DFT results

| Crystal | Symmetry | System | Theory | Remark | Result | measured |
|---|---|---|---|---|---|---|
| CuGaTeS | Cc | - | HSE12s | - | directional harmonic mean hole mass ⟨1/mh*⟩⁻¹ 0.337 m_0; VRH shear modulus G 31.24 GPa; Young's modulus (Voigt–Reuss–Hill average) 80.17 GPa; max. Γ phonon freq. (computed cell) 334.7 1/cm; ΔE_mix vs. I-42d CuGaS2 and I-42d CuGaTe2 40.48 meV/atom; Voigt-Reuss-Hill Poisson ratio ν_VRH 0.283 | - |
| wurtzite GaP | P63mc, hexagonal | - | r2SCAN+D4 | - | static k value 11.0 | GaP (cubic, F-43m): static permittivity = 11.1 |
| HfNbZnIn | P4mm, tetragonal | - | PET-OMAD-S (machine-learned potential) | - | VRH shear modulus G 50.14 GPa; Young's modulus (Voigt–Reuss–Hill average) 132.3 GPa; elastic constant C11 189.5 GPa; elastic constant C12 74.07 GPa; elastic constant C13 100.7 GPa; elastic constant C33 167.9 GPa | - |
| CoAl2 | Fm-3m, cubic | - | GGA-PBEsol | - | density of states within about 0.4 eV of the Fermi energy 0.595 states/eV per atom; VRH shear modulus G 50.40 GPa; Young's modulus (Voigt–Reuss–Hill average) 133.3 GPa; elastic constant C11 202.8 GPa; elastic constant C12 86.65 GPa; elastic constant C44 45.86 GPa | - |
| Ag2Au3Zn | P4/mmm, tetragonal | - | HSE | - | formation enthalpy -0.13 eV atom⁻¹ | - |
| HfP2O6F2 | P-3m1, trigonal | - | r2SCAN+D3(BJ) | - | formation enthalpy -2.99 eV atom⁻¹ | - |
| In3AlN3Sb | Cm, monoclinic | - | PET-OMat-S (machine-learned potential) | without LO-TO splitting | highest Γ-point phonon frequency 593 1/cm | - |
| 3R-NbS2 | R3m, rhombohedral | +0.5% biaxial strain in the (0001) plane | GFN1-xTB (tight binding) | doubtful: it relaxed to a cell whose proportions differ from the given one's by over 8% | density of states within about 0.2 eV of the Fermi energy 1.438 states/eV per atom; average Fermi velocity 1.130 10⁵ m/s; strain energy per atom 0.611 meV/atom; ⟨σ∥⟩ (tension positive) 0.694 GPa | - |
| BI3 | P63/m, hexagonal | at 2 GPa | rVV10 | - | lowest q = 0 optical phonon frequency ν_opt (minus sign if imaginary) 39.64 1/cm | - |
| YCoIn5 | P4/mmm, tetragonal | - | r²SCAN | - | cell parameter a 4.544 angstrom; c 7.455 angstrom; density 7.787 g/cm3; average distance from each atom to its closest neighbor 2.837 angstrom | a = 4.551, c = 7.433 Å |
| RbNa2P | Fm-3m, cubic | - | LDA | - | calculated band gap Eg 1.00 eV | - |
| Ba2AgCuSb2 | P-6m2, hexagonal | - | GGA-PBEsol | - | V/N 29.3 A^3/atom | - |
| Ge2BiInTe5 | Cm, monoclinic | - | LDA | - | formation enthalpy -0.11 eV atom⁻¹ | - |
| Sb4Te4I3Cl | Cm, monoclinic | - | rVV10 | - | bulk modulus K 23 GPa | - |
| In2CoNiSb2 | R3m, rhombohedral | +1% biaxial strain in the (10-10) plane, other dimensions held | PET-OMat-S (machine-learned potential) | without LO-TO splitting | highest Γ-point phonon frequency 177 1/cm | - |
| Au3Sn6BiSb2 | C2/m, monoclinic | +1.5% uniaxial strain along [001] | MVS | - | density of states within about 0.4 eV of the Fermi energy 0.414 states/eV per atom | - |
| Cd5HgSTe5 | P3m1, trigonal | - | r²SCAN | - | density 5.904 g/cm3; average distance from each atom to its closest neighbor 2.763 angstrom; cell parameter a 4.561 angstrom; c 22.36 angstrom; average distance from the Hg site to its 4 nearest neighbors 2.827 angstrom | - |
| NaGeH | P21/m | on the lattice of NaSnH | MACE-MPA-0 (machine-learned potential) | without LO-TO splitting | highest Γ-point phonon frequency 1602 1/cm | - |
| Mg3Y | Pm-3m, cubic | - | HSEsol | - | lowest q = 0 optical phonon frequency ν_opt (minus sign if imaginary) 162.0 1/cm | - |
| CuAlTe2 | R3m, rhombohedral | - | MACE-MPA-0 (machine-learned potential) | - | VRH shear modulus G 17.79 GPa; Young's modulus (Voigt–Reuss–Hill average) 47.38 GPa; elastic constant C11 78.09 GPa; elastic constant C12 39.31 GPa; elastic constant C13 27.51 GPa; elastic constant C33 78.26 GPa | - |
| Sr3MgAg2 | P4/mmm | - | SG4 | - | V/N 31.0 A^3/atom | - |
| Hf2IrAl3 | R-3m, rhombohedral | - | GGA-PBEsol | - | formation enthalpy -0.70 eV atom⁻¹ | - |
| Ca2GeSiN4 | I-4, tetragonal | - | GGA-PBEsol | - | directional harmonic mean hole mass ⟨1/mh*⟩⁻¹ 0.969 m_0; VRH shear modulus G 65.47 GPa; Young's modulus (Voigt–Reuss–Hill average) 168.4 GPa; elastic constant C11 323.7 GPa; elastic constant C12 74.24 GPa | - |
| LiZnN | F-43m | +1% uniaxial strain along [111], other dimensions held | PET-OMat-S+D3(BJ) (machine-learned potential) | without LO-TO splitting | highest Γ-point phonon frequency 480 1/cm | - |
| YInOSe2 | P4/nmm, tetragonal | - | HSE | - | calculated Eg^dir 1.662 eV; VRH shear modulus G 30.59 GPa; Young's modulus (Voigt–Reuss–Hill average) 81.01 GPa; Voigt-Reuss-Hill Poisson ratio ν_VRH 0.324; longitudinal wave velocity of the polycrystalline aggregate 4.453 km s⁻¹; polycrystalline shear wave velocity 2.271 km s⁻¹ | - |
| TiNbAl | P63/mmc, hexagonal | - | HSE | without LO-TO splitting | highest Γ-point phonon frequency 367 1/cm | - |
| BaMgTe2 | R3m, rhombohedral | - | GGA-PBEsol | - | directional harmonic mean hole mass ⟨1/mh*⟩⁻¹ 0.261 m_0; VRH shear modulus G 19.58 GPa; Young's modulus (Voigt–Reuss–Hill average) 50.30 GPa; elastic constant C11 57.87 GPa; elastic constant C12 29.14 GPa | - |
| Al7As3Sb4 | R3m, rhombohedral | - | r²SCAN | - | directional harmonic mean hole mass ⟨1/mh*⟩⁻¹ 0.285 m_0 | - |
| Cs2TiSe3 | Cmcm, orthorhombic | - | r²SCAN | doubtful | directional harmonic mean hole mass ⟨1/mh*⟩⁻¹ 0.557 m_0 | - |
| ordered Zr0.5Ti0.5B2 | P6/mmm, hexagonal | 2 + 2 superlattice | N12 | - | density of states within about 0.4 eV of the Fermi energy 0.120 states/eV per atom | - |
| MgSe | P42/mnm, tetragonal | - | evGW0@r2SCAN | - | calculated Eg^dir 4.506 eV | MgSe (zincblende, F-43m): band gap = 4.0 eV |
| Ni2Te | P63/mmc | - | MACE-MPA-0 (machine-learned potential) | without LO-TO splitting | highest Γ-point phonon frequency 211 1/cm | - |